Computed values

potassium metaphosphate in No. 160 by HSE06 -> net magnetic moment μ 0.00 Bohr magnetons per atom
Nb2PdS6 in No. 12 by r2SCAN+rVV10 -> ωp,max/ωp,mid 2.7
RuMnP in No. 189 by PBE -> formation energy per atom -0.48 eV per atom
SrLiSb in No. 62 by r2SCAN+rVV10 -> hole effective mass in the heaviest direction 0.79 m0, energy separation to the next band at the valence band maximum 0.14 eV, closest approach in energy of the next band to the lowest conduction band in the vicinity of the CBM 0.45 eV, minimum energy spacing between the highest and second-highest valence bands near the band edge 0.07 eV, max(⟨me*⟩, ⟨mh*⟩) 0.43 m0, contrast between the preferred directions of electrons and holes 18.2
zinc phosphorus trisulfide in No. 12 by r2SCAN+rVV10 -> hole effective mass in the heaviest direction 5.71 m0, energy separation to the next band at the valence band maximum 0.74 eV, closest approach in energy of the next band to the lowest conduction band in the vicinity of the CBM 1.14 eV, minimum energy spacing between the highest and second-highest valence bands near the band edge 0.40 eV, energy of the lowest opposite-spin conduction state above the conduction band minimum 0.00 eV, energy separation between the VBM and the opposite-spin valence band edge 0.00 eV
TlAuC4N4 in No. 12, gap: HSE06, wavelength: 589, thickness: 500 by an independent-particle absorption spectrum (r2SCAN, shifted to HSE06's gap) (remark: on HSE06's gap) -> abs. coeff. (589 nm) 0.00 per μm, photovoltaic efficiency limit for an absorber thickness of 500 nm 0.0 %, refractive index n (λ = 589 nm) 1.79, birefringence at a wavelength of 589 nm 0.316, Abbe number 30.1
lithium fluoride in No. 136, compare: structure by LDA -> volume V calculated within the local density approximation (LDA) 9.68 Å³/atom, E_form calculated within the LDA -3.120 eV per atom; vs observed: LiF (Fm-3m): volume 8.17 Å³/atom (diffraction), formation enthalpy -616.9 kJ/mol (298 K, NIST-JANAF thermochemical tables)
AlBaGeH in No. 156 by r2SCAN+rVV10 -> average volume per atom 21.2 Å³/atom; vs observed: volume 21.32 Å³/atom (300 K, diffraction)
MoTi2Ge2 in No. 127 by a learned potential, which relaxed it where DFT didn't -> MLIP-relaxed volume 15.46 Å³/atom, ΔEf (MLIP-only relaxation) -0.555 eV per atom, distance to the convex hull for the structure optimised solely with a machine-learnt potential -14 meV atom⁻¹
GaSr in No. 194, spin polarisation off by r2SCAN -> average volume per atom 32.5 Å³/atom
Cs2BrClF2 in No. 65 by r2SCAN (remark: without LO-TO splitting) -> top zone-centre optical mode 399 cm^-1
MoH in No. 225 by anisotropic Eliashberg theory in PBEsol -> Tc (aniso. Eliashberg) 10.1 K